Simulation summary

crystal, symmetry, system, method, atomic volume [Å³/atom], expt.
ScAl2N3, Cmc21, -, r2SCAN, 12, -
NiIr3, "Pm-3m, #221", -, r2SCAN, 14, -
Al2TiV2O10, "P-1, #2", -, r²SCAN+U, 11, -
CoZnIn2, "P42/mnm, #136", -, r2SCAN, 19, -
LiSn2S4, "Fd-3m, #227", -, r²SCAN+rVV10, 22, -
Sc20Zr7N26, "R3m, #160", -, r2SCAN, 12, -
LiZnGe, "Pnma, #62", non-spin-polarized, r2SCAN, 16, LiZnGe (P-6m2): volume = 16.49 Å³/atom (diffraction)
Tm3S4, "I4/mmm, #139", -, r²SCAN+rVV10, 22, -
PdPt2S3, "P42/mmc, #131", -, r2SCAN, 19, -
Bi3O3S, "P-31m, #162", -, r2SCAN, 19, -
NOF3, "Pa-3, #205", -, r2SCAN, 14, -
cyclodecasulfur (S), C2/c, -, HSE06+D3, 25, S (Fddd): volume = 25.78 Å³/atom (diffraction)
La4Bi2O3, "P42/nnm, #134", -, r²SCAN+rVV10, 25, -
LiAl(N3)N, Pmn21, -, r²SCAN+rVV10, 11, -
ZnAlAsS, R3m, -, HSE06, 21, -
NiAs-type VTe, -, -, r²SCANh, 23, volume = 20.61 Å³/atom (diffraction)
Ca2SnO4, "P-62m, #189", -, r2SCAN, 13, Ca2SnO4 (Pbam): volume = 13.02 Å³/atom (diffraction)
Ca4ZrN3, "P21/m, #11", -, r2SCAN, 19, -
HfTi2VCN3, P4/mmm, -, r2SCAN, 10, -
CaMg, Pm-3m, -, PBEsol, 30, -
AgAl2Ge2As5, "C2, #5", -, r2SCAN, 23, -
PdBe2, "R-3m, #166", -, r2SCAN, 10, -
LiTiCoSi, "F-43m, #216", -, r2SCAN, 12, -
Ge4S5, "Cmcm, #63", -, r²SCAN+D4, 25, -
Ac2O2S, "P-3m1, #164", -, r2SCAN, 22, -
Mg3Zr4N7, "I4/mmm, #139", -, PBEsol, 11, -
ScBO3, "R32, #155", -, r2SCAN, 10, ScBO3 (R-3c): volume = 9.93 Å³/atom (diffraction)
YZr2N3, "I4/mmm, #139", -, r2SCAN, 13, -
Zn4H2SCl4, Cmc21, -, HSE06, 24, -
AlSiSe, "R-3m, #166", -, r²SCAN+D4, 23, -
Ag3Zn5Al3, "R3m, #160", -, r2SCAN, 16, -
PtS2, Fd-3m, -, r²SCAN+rVV10, 20, PtS2 (P-3m1): volume = 18.26 Å³/atom (diffraction)